Computed values

Task: estimate the r²SCAN+U result for Cs₂InHfV₃O₁₂ in P2₁3, cubic.
Answer: shear modulus 39 GPa and Young's modulus 97 GPa

Task: estimate the DFT (r2SCAN) result for KMo₃Se₃ in P6₃/m, hexagonal.
Answer: bulk modulus 35 GPa

Task: estimate the DFT (r2SCAN) result for Na4F in R-3m.
Answer: density 1.42 g/cm³, energy above competing phases 89 meV/atom, cohesive energy 2.13 eV/atom and states at Fermi level 0.26 per eV per atom

Q: What does DFT (r2SCAN) give for PtIrTeSe₃ in Pm, monoclinic?
A: The density is 9.12 g/cm³ and the cohesive energy is 4.16 eV/atom.

Q: What does DFT (r2SCAN) give for Cu2AuVSe4 in P31 (temperature: 300)?
A: The lattice thermal conductivity along c at 300 K by the Boltzmann equation in r2SCAN is 1.16 W/(m K).

Task: estimate the r²SCANh result for La3Sc2Ga3O12 in Ia-3d.
Answer: volume 13.2 Å³/atom

Task: estimate the hybrid DFT (HSE06) result for Ag₃Ge₅P₆ in I-43m, cubic.
Answer: calculated least direct gap 0.97 eV
In experiments on it, the band gap is 0.76 eV (single crystal, p-type).

Task: estimate the DFT (r2SCAN) result for Rb2GaTi(AsO4)3 in Cc (no spin).
Answer: energy of formation -1.84 eV/atom

Task: estimate the B3LYP result for In₃TaSe₄ in I-43m, cubic.
Answer: electronic permittivity 6.72, lowest optical vibration at Γ -18 cm⁻¹ and highest vibration at Γ, with the longitudinal shift 278 cm⁻¹

Q: What does r²SCAN+rVV10 give for Pt₂TlBi₃ in P-3m1, trigonal?
A: The shear modulus is 9 GPa and the Young's modulus is 26 GPa.

Q: What does DFT-PBEsol give for CoGe in P-62m, hexagonal?
A: The phonon-limited resistivity at 300 K is 6.2 μΩ cm.
As measured, CoGe (P213) has a resistivity of 120 μΩ cm (300 K).

Task: estimate the DFT (r2SCAN) result for ScGaAl₂ in P4/mmm, tetragonal.
Answer: volume 16.8 Å³/atom